Simulation summary

Co2GeSi (P4/mmm), at 8 GPa
functional: LDA (VWN)
DOS near EF (about ±0.2 eV): 0.674 states/eV per atom
average vF: 3.119 10⁵ m/s
spin polarisation near the Fermi level: 0.28 %
maximum local spin moment: 0.353 μ_B

ordered CdSe0.25Te0.75 (#8)
functional: PBEsol
smallest separation between any cadmium atom and another atom: 2.664 angstrom

Ruddlesden–Popper Sn2Ba3O7
functional: PET-OMat-S (machine-learned potential)
stiffness matrix element C44: 51.49 GPa

rhombohedral BiAgSe2 (#166), +0.8% biaxial strain in the (10-10) plane
functional: PBE
volume per atom: 25.4 Å3/atom
experimental value: unstrained BiAgSe2 (R-3m): volume 24.77 Å³/atom (diffraction)

MoCdLa2O6 (#148), -3% biaxial strain in the (0001) plane
functional: MACE-MPA-0 (machine-learned potential)
volume per atom: 13.9 Å3/atom

wurtzite GaAs, -2% biaxial strain in the (10-10) plane
functional: Tersoff (force field)
ΔE vs. the undeformed cell: 7.995 meV/atom
⟨σ∥⟩ (tension positive): -2.876 GPa

NbWO4 (Cmmm)
functional: PET-MAD-S 1.6 (machine-learned potential)
volume per atom: 11.4 Å3/atom

ordered Sn0.5Ge0.5Se (#26)
functional: rev-vdW-DF2
volume per atom: 25.3 Å3/atom

LaCuOSe (P4/nmm)
functional: PBEsol
lowest optical phonon frequency at Γ (imaginary shown as negative): 57.41 cm⁻¹

InS (#225)
functional: PBE+D3
DOS near EF (about ±0.2 eV): 0.495 states/eV per atom
average vF: 7.696 10⁵ m/s
shear modulus (VRH average): 15.34 GPa
Young's modulus E in the Hill approximation: 42.44 GPa
stiffness matrix element C11: 79.17 GPa
stiffness matrix element C12: 51.45 GPa

Zn3S2Te (P3m1)
functional: Stillinger-Weber (force field)
shear modulus (VRH average): 36.92 GPa
Young's modulus E in the Hill approximation: 99.20 GPa
stiffness matrix element C11: 190.4 GPa
stiffness matrix element C12: 94.88 GPa
stiffness matrix element C13: 68.99 GPa
stiffness matrix element C33: 131.2 GPa

FeSe (#225)
functional: RPBE
remark: not the ground state
DOS near EF (about ±0.2 eV): 1.836 states/eV per atom
spin polarisation near the Fermi level: -74.85 %
maximum local spin moment: 3.038 μ_B

Sc2YN3 (#139)
functional: BLYP
lowest optical phonon frequency at Γ (imaginary shown as negative): -49.70 cm⁻¹

ordered Ba0.5Ca0.5SnO3 (#123)
functional: r2SCAN
volume per atom: 13.6 Å3/atom

zinc-blende CdO, -0.75% biaxial strain in the (001) plane
functional: PBEsol
remark: without LO-TO splitting
highest-frequency Γ mode without LO–TO splitting: 345 cm⁻¹
experimental value: unstrained CdO (rocksalt, Fm-3m): highest zone-centre phonon 262 cm⁻¹ (infrared measurements)

ordered WSe1.75Te0.25 (#8), +2.4% biaxial strain in the (100) plane, other dimensions held
functional: PBE+D3(BJ)
mean NN distance: 2.567 angstrom
shortest bond length from Te to its first coordination sphere: 2.721 angstrom
largest Te–ligand distance in the first coordination shell: 2.724 angstrom